Measurements on Ba2InSmTe5 (Cmc21) find a = 4.535, b = 20.151, c = 14.086 Å (153 K, diffraction, on the paper's own axes). At the PBEsol level, orthorhombic Ba2InSmTe5 (space group Cmc2_1, No. 36) shows an a-axis length of 4.537 Å, a lattice parameter b of 20.100 Å and a unit-cell parameter c of 13.940 Å.
When NbI5 (P-1) is measured, a = 7.591, b = 10.322, c = 6.977 Å (X-ray diffraction, on the paper's own axes). At the r²SCAN0 level, NbI5 (space group P-1) shows an a-axis length of 7.272 Å, a lattice parameter b of 7.860 Å, a unit-cell parameter c of 10.589 Å, a unit cell angle ∠(b, c) of 109.28 deg, a beta of 91.23 deg and an interaxial angle gamma of 115.93 deg.
When GePt2 (P-62m) is measured, a = 6.67, c = 3.52 Å (C22). According to revTPSS, Fe2P-type GePt2 has an a-axis length of 6.756 Å and a unit-cell parameter c of 3.437 Å.
Measurements on Cu2S4SiZn (Pmn21) find a = 7.437, b = 6.4, c = 6.139 Å (296 K, diffraction, on the paper's own axes). According to PBE+D3, wurtzite-stannite Cu2S4SiZn has an a-axis length of 7.274 Å, a lattice parameter b of 6.373 Å and a unit-cell parameter c of 6.097 Å.
Measurements on B3Ca5FO9 (Cm) find a = 8.129, b = 16.051, c = 3.539 Å (diffraction structure determination, on the paper's own axes). At the PBE+D3 level, monoclinic B3Ca5FO9 (space group Cm, No. 8) shows an a-axis length of 8.129 Å, a lattice parameter b of 16.077 Å, a unit-cell parameter c of 3.533 Å and a beta of 100.70 deg.
As measured, O2W (P21/c) has a = 4.86, c = 2.77 Å (distorted rutile, rutile-type subcell of distorted structure, on the paper's own axes). At the LAK level, monoclinic O2W shows an a-axis length of 5.601 Å, a lattice parameter b of 4.944 Å, a unit-cell parameter c of 5.719 Å and a beta of 120.49 deg.
In experiments on Nb2NiO6 (Pbcn), a = 14.023, b = 5.677, c = 5.018 Å (columbite, orthorhombic, 300 K, Pbcn setting, powder XRD, on the paper's own axes). At the revTPSS level, columbite-type Nb2NiO6 shows an a-axis length of 14.063 Å, a lattice parameter b of 5.681 Å and a unit-cell parameter c of 5.019 Å.
When B6ClK3O10 (R3m) is measured, a = 10.075, c = 8.864 Å (296 K, diffraction). At the PBE level, rhombohedral B6ClK3O10 (space group R3m, No. 160) shows an a-axis length of 10.164 Å and a unit-cell parameter c of 9.069 Å.